First-principles data

According to r2SCAN, Li1 Rh8 in No. 164 (non-spin-polarized) has a formation energy of -0.01 eV/atom.

According to r2SCAN, N3 P1 Si1 in No. 8 has a formation energy of -0.76 eV/atom.

In experiments on KBH4 (P42/nmc), the volume is 12.01 Å³/atom (diffraction). According to PBE, KBH4 in P63mc has a volume of 14.2 Å³/atom.

At the r2SCAN level, Ag4 Mg1 Tm1 in No. 216 shows a density of 8.75 g/cm³, an energy above competing phases of 61 meV/atom and a states at Fermi level of 0.53 per eV per atom.

At the r²SCAN+rVV10 level, KBSe3 in Cc shows a volume of 24.9 Å³/atom.

According to r2SCAN, Sr2ScRuO6 in Fm-3m has a density of 5.44 g/cm³ and a cohesive energy of 5.86 eV/atom.

According to PBE, Ge1 Ir2 Lu1 in No. 141 has a density of 14.11 g/cm³, an energy above competing phases of 92 meV/atom, a cohesive energy of 6.34 eV/atom and a states at Fermi level of 0.48 per eV per atom.

At the r2SCAN level, MnNiAs in P-62m shows a formation energy of -0.39 eV/atom.

Measurements on Co2 Sc1 (Fd-3m) find a formation enthalpy of -0.3368 eV/atom (powder, direct synthesis calorimetry). At the PBE level, Co2 Sc1 in No. 194 shows a formation energy of -0.35 eV/atom.

In the lab, Cu1 F6 Sn1 (P-1) shows a volume of 13.44 Å³/atom (diffraction). At the PBE level, Cu1 F6 Sn1 in No. 2 shows a volume of 14.7 Å³/atom.

In experiments on MnBr2 (CdI2 type, P-3m1), the ordered moment is 5 μB (for Mn). At the r²SCAN+rVV10 level, MnBr2 in C2/m (remark: the magnetic order is undecided) shows a largest atomic moment of 4.48 μB, a magnetisation of 0.25 T and a lead of parallel spins over the best other order of -37 meV per magnetic atom.

At the r2SCAN level, Mo3 P5 in No. 187 shows a magnetic moment of 0.00 μB/atom.

According to r2SCAN, RuOsIr2 in R-3 has a volume of 14.0 Å³/atom.

According to r²SCAN+rVV10, Br2 Co3 Mn4 S6 in No. 115 has a formation energy of -0.85 eV/atom.

According to HSE06, Th2AsON in Cmmm has a volume of 19.6 Å³/atom.

At the r2SCAN level, MgCo6P4 in I4/mmm shows a density of 6.47 g/cm³, an energy above competing phases of 15 meV/atom, a cohesive energy of 4.49 eV/atom and a states at Fermi level of 0.28 per eV per atom.

According to r2SCAN, MgTiF6 in R-3 has a density of 2.93 g/cm³, an energy above competing phases of -63 meV/atom and a cohesive energy of 5.22 eV/atom.

According to PBE, B5 Be1 Mg3 in No. 189 has a magnetic moment of 0.00 μB/atom.

According to PBE, Be1 Hf1 Si1 in No. 194 has a formation energy of -0.65 eV/atom.

At the r²SCAN+rVV10 level, FeH(OH)F2·H2O in C2/m shows a formation energy of -1.47 eV/atom.

At the r2SCAN level, BaPd2As2 in P4/mmm shows a formation energy of -0.85 eV/atom.

According to PBE, AuIrF8 in P2/m has a magnetic moment of 0.20 μB/atom.

According to r2SCAN, Sb5 Ti1 U3 in No. 193 has a formation energy of -0.69 eV/atom.

According to PBE, Au2SeO4 in I41/a (no spin) has a formation energy of -0.20 eV/atom.